DFT results

Task: estimate the PBEsol result for TaW$_3$ (#123) (on the lattice of W3Mo).
Answer: density of states within about 0.2 eV of the Fermi energy 0.360 states/eV per atom and average v$_F$ 8.100 10⁵ m/s

Task: estimate the GFN1-xTB (tight binding) result for SnSi$_6$C (#156).
Answer: volume 19.6 A^3/atom

Task: estimate the LDA result for SrPbS2 (R-3m) (remark: doubtful: it includes the strain energy of another functional's geometry).
Answer: ΔH$_f$ -1.43 eV atom⁻¹

Q: What does r²SCAN give for CsCu3O2 (P-3m1)?
A: The unit cell dimension a is 5.102 Å, the unit-cell edge length c is 5.600 Å, the mass density is 4.676 g/cm^3 and the mean nearest-neighbour distance is 2.102 Å.
In the lab, it shows a = 5.25, c = 5.442 Å (diffraction).

Q: What does PET-OMat-S (machine-learned potential) give for Zn$_3$Ba$_2$ (#164)?
A: The single-crystal elastic constant C11 is 45.64 GPa, the single-crystal elastic constant C12 is 19.98 GPa, the single-crystal elastic constant C13 is -0.81 GPa, the single-crystal elastic constant C33 is -1.54 GPa and the single-crystal elastic constant C44 is -0.04 GPa.

Q: What does HSE06 give for Cd2Hg2SSeTe2 (Amm2)?
A: The calculated band gap is 0.55 eV.

Task: estimate the HSE06 result for In$_2$AsSb (#8).
Answer: calculated band gap 0.17 eV
In experiments on InAs0.50Sb0.50 (alloy, zinc blende, F-43m), the band gap is 0.11 eV (film, 5 K, magneto-infrared transmission).

Task: estimate the optB88-vdW result for In2TiF6 (C2/m) (remark: doubtful: it relaxed to a cell whose proportions differ from the given one's by over 8%).
Answer: calculated smallest direct gap 1.993 eV

Q: What does HSE12 give for AlAuZr (#216) (-1% biaxial strain in the (001) plane)?
A: The calculated smallest direct gap is 0.929 eV.

Task: estimate the SCAN result for TaNb3Ru4 (Imm2) (remark: doubtful: it includes the strain energy of another functional's geometry).
Answer: mixing enthalpy with respect to Cmmm TaRu and Cmmm NbRu 0.312 meV/atom

Q: What does r2SCAN+D3(BJ) give for indium monosulfide (InS) (#225)?
A: The volume is 22.0 A^3/atom.
Experimentally, InS (Pnnm) has a volume of 23.29 Å³/atom (diffraction).

Task: estimate the PBEsol result for Cs$_5$HBr$_4$ (#12).
Answer: Debye characteristic temperature from elastic data 115.0 K

Q: What does RPA@r2SCAN give for Sc2RhNi (P4/mmm)?
A: The ΔH$_f$ is -0.75 eV atom⁻¹.

Q: What does PET-OMAD-S (machine-learned potential) give for CuAu$_2$ (#71) (on the lattice of Au2Ag)?
A: The min. optical phonon freq. at Γ (imag. as negative) is 56.57 cm^-1.

Task: estimate the MACE-MPA-0 (machine-learned potential) result for magnesium boron nitride (Mg$_3$BN$_3$) (#123) (-0.8% biaxial strain in the (001) plane).
Answer: volume 10.8 A^3/atom
Experiment gives unstrained Mg3BN3 (P63/mmc) a volume of 12.46 Å³/atom (diffraction).

Q: What does HSE06 give for Cu$_2$CaAs$_2$ (#164)?
A: The density of states within about 0.2 eV of the Fermi energy is 0.438 states/eV per atom.

Task: estimate the PBEsol result for VSi$_5$C$_6$ (#156).
Answer: min. optical phonon freq. at Γ (imag. as negative) 102.4 cm^-1

Task: estimate the HSE06 result for GeSi$_2$ (#74) (+1% uniaxial strain along [010], other dimensions held).
Answer: calculated band gap 1.02 eV

Q: What does HSE06 give for Ta2Nb2Mn (Fmmm)?
A: The volume is 16.4 A^3/atom.

Task: estimate the r²SCAN result for Cu$_2$Sr (#141).
Answer: mass density 5.402 g/cm^3, mean nearest-neighbour distance 2.698 Å, unit cell dimension a 4.250 Å, unit-cell edge length c 14.62 Å and mean distance between the copper site and the 3 closest atoms 2.445 Å

Task: estimate the PBEsol result for PbHg$_3$Se$_4$ (#215) (remark: doubtful).
Answer: effective mass of electrons 0.42 mₑ

Task: estimate the r2SCAN+SOC result for trigonal BaSi2 (P-3m1).
Answer: volume 25.5 A^3/atom
In the lab, BaSi2 (P-3m1) shows a volume of 25.20 Å³/atom (diffraction).

Q: What does revTPSS give for SnLiY$_2$ (#123)?
A: The density of states within about 0.2 eV of the Fermi energy is 0.811 states/eV per atom and the average v$_F$ is 3.109 10⁵ m/s.

Q: What does PBEsol give for MgTiCuPt (F-43m) (remark: without LO-TO splitting)?
A: The ω$_{max}$(Γ) is 309 cm^-1.

Task: estimate the PET-MAD-S 1.6 (machine-learned potential) result for Sn$_2$WZrSe$_6$S$_2$ (#12).
Answer: K$_0$ 34 GPa

Task: estimate the HSE06 result for NaF$_3$ (#166).
Answer: mass density 2.752 g/cm^3, mean nearest-neighbour distance 1.845 Å, unit cell dimension a 4.561 Å, unit-cell edge length c 8.035 Å and mean distance between the sodium site and the 14 closest atoms 2.738 Å

Task: estimate the r²SCAN result for AlAgMg (#74).
Answer: volume 18.1 A^3/atom

Q: What does PBEsol give for SrLiNaSiO$_4$ (#82) (-2% biaxial strain in the (001) plane)?
A: The total (electronic + ionic) dielectric constant is 9.9.

Q: What does r²SCAN give for zinc metatitanate (ZnTiO$_3$) (#62)?
A: The min. optical phonon freq. at Γ (imag. as negative) is -102.2 cm^-1, the average high-frequency dielectric constant is 6.440 and the n$_∞$ (orientational average) is 2.538.

Task: estimate the vdW-DF2 result for Zr$_3$C$_2$ (#164) (+1.5% biaxial strain in the (11-20) plane).
Answer: min. optical phonon freq. at Γ (imag. as negative) 105.4 cm^-1

Task: estimate the r²SCAN result for AgTiB (#63) (+1.2% biaxial strain in the (100) plane).
Answer: unit cell dimension a 3.301 Å, unit cell dimension b 14.96 Å, unit-cell edge length c 3.096 Å, mass density 7.237 g/cm^3, mean nearest-neighbour distance 2.193 Å and distance from boron to the closest atom in its first coordination shell 1.775 Å

Q: What does PET-OMAD-S (machine-learned potential) give for TaZrSi (#74)?
A: The ΔH$_f$ is -0.52 eV atom⁻¹.